| Formula | Space group | Case | measured | Theory | Remark | Result |
|---|---|---|---|---|---|---|
| monoclinic TaNi2Mo8 | C2/m | - | - | PBEsol | - | lowest optical phonon at the zone centre (negative if imaginary) 104.6 cm⁻¹ |
| tetragonal HfZnBi | I4/mmm | - | - | PET-OMAD-S (machine-learned potential) | - | volume 21.8 Å³/atom |
| tetragonal Cr2Fe2PtNi3 | I4mm | - | - | PBEsol+DMFT | - | largest lasting moment of a d shell in the paramagnet 2.158 μB; largest instantaneous moment of a d shell 2.543 μB |
| tetragonal Mn2Ga5 | P4/mbm | +2.4% (110) biaxial strain | unstrained Mn2Ga5 (P4/mbm): volume 15.19 Å³/atom (293 K, diffraction) | PBEsol | - | volume 14.7 Å³/atom |
| CCl3F3Si | C2/m | +0.8% uniaxial strain along [100] | - | r2SCAN+D3(BJ)-ATM | doubtful | mean electron mass 2.13 m_e |
| tetragonal La2HfRh4Ge3 | P-4m2 | +2% (100) biaxial strain | - | r²SCAN | - | volume 19.5 Å³/atom |
| tetragonal SnInO4 | I-4m2 | -3.6% (110) biaxial strain | - | r²SCAN | - | strain normal to the (110) plane 4.952 % |
| monoclinic Li2BeSiTe4 | C2 | - | - | PBEsol | - | volume 26.9 Å³/atom |
| tetragonal CoNi2Si6 | I4/mmm | - | - | r²SCAN | - | density of states within about 0.2 eV of the Fermi level 0.132 states/eV per atom |
| rhombohedral Pt3Ni5 | R3m | FM ordering | - | r²SCAN | - | energy of formation 0.00 eV/atom |
| orthorhombic Cd2LaNi | Cmcm | - | - | r2SCAN-L | - | density of states within about 0.2 eV of the Fermi level 0.493 states/eV per atom |
| tetragonal MgCdHg2Te4 | I-42m | - | - | PET-MAD-S 1.6+D3(BJ) (machine-learned potential) | - | elastic constant C44 17.43 GPa; Poisson's ratio (Hill average) 0.375; longitudinal speed of sound in a polycrystal 2.951 km/s; transverse speed of sound in a polycrystal 1.322 km/s; elastic Debye temperature 136.6 K |
| tetragonal Pt4Si5 | I4/mmm | - | - | r²SCAN | - | density of states within about 0.2 eV of the Fermi level 0.478 states/eV per atom |
| hexagonal BaAg2Ge3 | P6/mmm | - | - | PBEsol | - | lowest optical phonon at the zone centre (negative if imaginary) -34.69 cm⁻¹ |
| tetragonal SrRuAs | P4/nmm | - | - | HSE06+D3(BJ) | - | density of states within about 0.2 eV of the Fermi level 0.519 states/eV per atom; shear modulus (Hill average) 37.69 GPa; Young's modulus (Hill average) 86.27 GPa; elastic constant C11 169.2 GPa; elastic constant C12 48.56 GPa; elastic constant C13 22.03 GPa |
| Sn9Si2C | P3m1 | -1.6% uniaxial strain along [1-100] | - | r²SCAN | - | volume 29.0 Å³/atom |
| rhombohedral Ga4B3N7 | R3m | - | - | HSE06 | - | volume 9.0 Å³/atom |
| tetragonal Ni3Cu | I4/mmm | - | - | PBEsol+DMFT | - | largest lasting moment of a d shell in the paramagnet 0.304 μB; largest instantaneous moment of a d shell 1.019 μB; mass enhancement of the quasiparticles 2.223 |
| rhombohedral Ba2MnB2O6 | R-3m | - | - | HSE06 | not the ground state | largest spin moment on one atom 4.589 μB |
| orthorhombic CoNi4Pd3 | Cmmm | - | - | r²SCAN | - | volume 12.4 Å³/atom |
| In2Fe2SbTe3 | Imm2 | - | - | PBEsol | - | density of states within about 0.2 eV of the Fermi level 1.323 states/eV per atom; spin polarisation near the Fermi level -58.73 %; largest spin moment on one atom 2.767 μB |
| Fr2TiH6 | P-3m1 | - | - | PBEsol | doubtful | mean electron mass 1.52 m_e |
| trigonal Mo2Ti2S3Te5 | P3m1 | - | - | HSE06 | doubtful: it includes the strain energy of another functional's geometry | energy of formation -0.68 eV/atom |
| orthorhombic CdMn2SSe2 | Imm2 | lattice parameters set to CdZn2SSe2 values | - | PBEsol | - | net moment 1.65 μB/atom |
| tetragonal Ti4CrS4 | I4/m | - | - | MACE-MPA-0 (machine-learned potential) | - | bulk modulus 109 GPa |
| monoclinic Y3ScAl4O12 | Pm | - | - | PBEsol | - | volume 9.9 Å³/atom |
| tetragonal Ba2SnGeO6 | P4/mmm | - | - | MACE-MPA-0 (machine-learned potential) | - | energy of formation -2.26 eV/atom |
| triclinic ZrS2I2 | P-1 | - | - | ωB97X | - | calculated band gap 6.78 eV |
| tetragonal Ra2SH2 | I4/mmm | - | - | LAK | - | energy of formation -1.17 eV/atom |
| rhombohedral GaAl2B2Sb5 | R3m | - | - | r2SCAN-L | - | volume 24.7 Å³/atom |
| orthorhombic Ta3FePd | Cmme | - | - | EAM (force field) | - | volume 16.2 Å³/atom |
| tetragonal Ti5Te4 | I4/m | ε_[110] = -3%, uniaxial | unstrained Ti5Te4 (Ti5Te4 type, I4/m): a = 10.16, c = 3.77 Å | r²SCAN | - | lattice constant c 3.787 Å; density 6.441 g/cm³; mean distance to the nearest neighbour 2.776 Å; shortest distance from Te to its first shell of neighbours 2.764 Å; longest distance from Te to its first shell of neighbours 2.894 Å; mean transverse strain 1.011 % |